tetragonal Zr2CN in P4/mmm
functional: PET-OMAD-S (machine-learned potential)
elastic constant C44: 125.0 GPa
Poisson's ratio (Hill average): 0.229
longitudinal speed of sound in a polycrystal: 7.830 km/s
transverse speed of sound in a polycrystal: 4.640 km/s
elastic Debye temperature: 664.0 K

face-centered cubic elemental sodium
functional: EAM (force field)
volume: 43.2 Å³/atom
expt.: Na (Im-3m): volume = 39.49 Å³/atom (293 K, diffraction)

trigonal TaTi2C3 in P-3m1
functional: DFT (LDA)
density of states within about 0.2 eV of the Fermi level: 0.261 states/eV per atom

tetragonal Cs2ClF in P4/mmm
functional: PET-OMAD-S (machine-learned potential)
volume: 34.9 Å³/atom

rutile ZnF2 in P42/mnm, at 8 GPa
functional: DFT-PBEsol
remark: without LO-TO splitting
highest zone-center phonon: 563 cm-1
expt.: ZnF2 (rutile, P42/mnm) at ambient pressure: highest zone-centre phonon = 522 cm⁻¹ (single crystal, B2g mode)

cubic WPdSi in F-43m
functional: DFT-r2SCAN
lowest optical phonon at the zone centre (negative if imaginary): 163.8 cm⁻¹

cubic NaH (sodium hydride) in Fm-3m
functional: PBE0@PBE
theoretical band gap: 5.53 eV

cubic YSc3Sb4 in Pm-3m
functional: PET-OMAD-S (machine-learned potential)
formation energy: -1.02 eV/atom

tetragonal GaAlSb2 in P-4m2
functional: DFT-PBEsol
hole mass (harmonic mean over directions): 0.097 m_e
shear modulus (Hill average): 30.12 GPa
Young's modulus (Hill average): 75.97 GPa
elastic constant C11: 98.77 GPa
elastic constant C12: 21.52 GPa

TaZr2TiN4 in P4/mmm
functional: RPBE
volume: 11.4 Å³/atom

orthorhombic W2IrCu in Pmm2
functional: DFT-r2SCAN
density of states within about 0.2 eV of the Fermi level: 0.607 states/eV per atom
mean Fermi velocity: 4.240 10⁵ m/s
shear modulus (Hill average): 109.4 GPa
Young's modulus (Hill average): 292.9 GPa
Drude plasma energy (mean over directions): 5.046 eV
resistivity times mean free path, ρλ (mean over directions): 9.856 10⁻¹⁶ Ω m²

orthorhombic SrLaBi in Imm2
functional: SevenNet-0 (machine-learned potential)
bulk modulus: 34 GPa